DFT results

At the r2SCAN level, Ba3GeO [Pnma] shows a lattice parameter along the a axis of 7.638 Å, a b-axis lattice constant of 10.76 Å, a unit cell dimension c of 7.546 Å, a crystallographic density Dx of 5.361 g/cc, a nearest-neighbor distance averaged over all atoms of 2.857 Å and a minimum distance from O to its nearest neighbors of 2.742 Å. In experiments on it, a = 7.592, b = 10.732, c = 7.559 Å (orthorhombic inverse perovskite, ceramic, 300 K, powder XRD, on the paper's own axes).

According to r2SCAN, La₆CoSn₂ [No. 189] (+1.5% biaxial strain in the (0001) plane) has a lattice parameter along the a axis of 8.591 Å, a unit cell dimension c of 4.412 Å, a crystallographic density Dx of 6.653 g/cc, a nearest-neighbor distance averaged over all atoms of 3.172 Å, a minimum distance from Co to its nearest neighbors of 2.905 Å and a longest Co bond length in the first coordination shell of 2.905 Å.

According to r2SCAN, Nb₄V₂Mo₃ [No. 164] (+2% biaxial strain in the (0001) plane) has a lattice parameter along the a axis of 4.618 Å, a unit cell dimension c of 8.004 Å, a crystallographic density Dx of 8.553 g/cc, a nearest-neighbor distance averaged over all atoms of 2.624 Å, a minimum distance from Nb to its nearest neighbors of 2.637 Å and a longest Nb bond length in the first coordination shell of 2.837 Å.

According to r2SCAN, La₄Cu₄As₃P [No. 44] (at 3 GPa) has a lattice parameter along the a axis of 4.082 Å, a b-axis lattice constant of 17.00 Å, a unit cell dimension c of 7.080 Å, a crystallographic density Dx of 7.204 g/cc, a nearest-neighbor distance averaged over all atoms of 2.602 Å and a minimum distance from P to its nearest neighbors of 2.291 Å.

According to r2SCAN, Ga₃BN₂P₂ [No. 156] (at 3 GPa) has a lattice parameter along the a axis of 3.370 Å, a unit cell dimension c of 11.27 Å, a crystallographic density Dx of 4.645 g/cc, a nearest-neighbor distance averaged over all atoms of 1.973 Å, a minimum distance from B to its nearest neighbors of 1.917 Å and a longest B bond length in the first coordination shell of 2.003 Å.

At the HSE06+D3 level, WSe₂ [No. 187] (at 2 GPa) shows a lattice parameter along the a axis of 3.243 Å, a unit cell dimension c of 6.917 Å, a crystallographic density Dx of 9.007 g/cc, a nearest-neighbor distance averaged over all atoms of 2.507 Å, a minimum distance from Se to its nearest neighbors of 2.507 Å and a longest Se bond length in the first coordination shell of 2.507 Å. When WSe2 (hexagonal, P63/mmc) at ambient pressure is measured, the density is 9 g/cm³.

According to r2SCAN, NbSn₂ [No. 70] (+1.6% biaxial strain in the (001) plane) has a lattice parameter along the a axis of 5.780 Å, a b-axis lattice constant of 10.05 Å, a unit cell dimension c of 19.00 Å, a crystallographic density Dx of 7.953 g/cc, a nearest-neighbor distance averaged over all atoms of 2.907 Å and a minimum distance from Sn to its nearest neighbors of 2.865 Å. Experimentally, NbSn2 (Fddd) has a = 5.648, b = 9.86, c = 19.127 Å (diffraction, on the paper's own axes). Experimentally, unstrained NbSn2 (Fddd) has a density of 8.08 g/cm³.

At the HSE06+D3 level, CCl3F3Si [C2/m] shows a lattice parameter along the a axis of 11.88 Å, a b-axis lattice constant of 9.353 Å, a unit cell dimension c of 6.336 Å, a crystallographic density Dx of 1.921 g/cc, a nearest-neighbor distance averaged over all atoms of 1.669 Å and a conventional unit cell angle β of 92.22 °. Experimentally, it has a = 11.644, b = 9.383, c = 6.227 Å (single crystal, single-crystal X-ray diffraction, on the paper's own axes).

According to HSE06, K₂CdSiTe₄ [No. 42] (+1.5% biaxial strain in the (010) plane) has a lattice parameter along the a axis of 12.42 Å, a b-axis lattice constant of 12.23 Å, a unit cell dimension c of 21.84 Å, a crystallographic density Dx of 4.380 g/cc, a nearest-neighbor distance averaged over all atoms of 2.866 Å and a minimum distance from K to its nearest neighbors of 3.563 Å.

According to r2SCAN, Co4PdPt [Cm] (no spin) has a lattice parameter along the a axis of 8.354 Å, a b-axis lattice constant of 2.597 Å, a unit cell dimension c of 7.179 Å, a crystallographic density Dx of 12.57 g/cc and a nearest-neighbor distance averaged over all atoms of 2.476 Å.

At the r2SCAN level, Nb5V2 [I4/mmm] (-1.2% biaxial strain in the (001) plane) shows a lattice parameter along the a axis of 3.186 Å, a unit cell dimension c of 22.76 Å, a crystallographic density Dx of 8.140 g/cc, a nearest-neighbor distance averaged over all atoms of 2.753 Å, a minimum distance from V to its nearest neighbors of 2.646 Å and a longest V bond length in the first coordination shell of 3.287 Å.

At the PBEsol level, Pd3Ni13 [P-6m2] (at 5 GPa) shows a lattice parameter along the a axis of 4.998 Å, a unit cell dimension c of 8.147 Å, a crystallographic density Dx of 10.20 g/cc, a nearest-neighbor distance averaged over all atoms of 2.448 Å, a minimum distance from Pd to its nearest neighbors of 2.500 Å and a longest Pd bond length in the first coordination shell of 2.546 Å.